Formula & Symmetry & Case & Method & Remark & Top optical phonon [cm-1] & measured \\
\hline
K$_2$ClBr & R-3m & -1% biaxial strain in the (0001) plane & vdW-DF2 & without LO-TO splitting & 154 & - \\
In$_2$PAs & P-4m2 & +1.5% uniaxial strain along [001] & DFT-LDA & without LO-TO splitting & 303 & - \\
TaTi$_3$Si$_4$ & Pmmm & - & PET-MAD-S 1.6 (machine-learned potential) & without LO-TO splitting & 409 & - \\
SiGe & Pmma & +1.8% shear strain between [010] and [100] & Tersoff (force field) & without LO-TO splitting & 511 & Si0.5Ge0.5 (diamond-type random alloy, Fd-3m): highest zone-centre phonon = 490 cm⁻¹ (film, 300 K, Raman scattering) \\
Au$_2$ClBr & P3m1 & - & PET-OMat-S (machine-learned potential) & without LO-TO splitting & 262 & - \\
Fe$_2$Co$_3$Ni$_3$ & P-4m2 & - & PET-OMat-S (machine-learned potential) & without LO-TO splitting & 275 & - \\
BaZnF$_4$ & Cmc2$_1$ & +0.5% uniaxial strain along [100] & r2SCAN meta-GGA & without LO-TO splitting & 488 & - \\
Zr4VC5 & R-3m & - & PET-MAD-S 1.6 (machine-learned potential) & without LO-TO splitting & 680 & - \\
1T-SnSe2 & P-3m1 & -2.25% uniaxial strain along [1-100] & DFT-LDA & without LO-TO splitting & 250 & - \\
TiWAl$_6$ & P4/mmm & - & DFT (PBEsol) & without LO-TO splitting & 374 & - \\
HfGeO$_4$ & P-4m2 & - & DFT (PBE) & without LO-TO splitting & 704 & - \\
Sc3NbN4 & Pm-3m & on the lattice of HfSc3N4 & r2SCAN meta-GGA & without LO-TO splitting & 524 & - \\
Pb$_2$ScVO$_6$ & Amm2 & - & r2SCAN meta-GGA & without LO-TO splitting & 839 & - \\
SrTiO$_3$ & Imma & -1.6% biaxial strain in the (001) plane & DFT (PBE) & without LO-TO splitting & 811 & unstrained SrTiO3 (cubic perovskite, Pm-3m): highest zone-centre phonon = 546 cm⁻¹ (earlier experimental reports) \\
ScInAl2N4 & P3m1 & - & PET-OMAD-S (machine-learned potential) & without LO-TO splitting & 768 & - \\
SiWO$_5$ & Pmma & - & CHGNet 0.3.0 (machine-learned potential) & without LO-TO splitting & 980 & - \\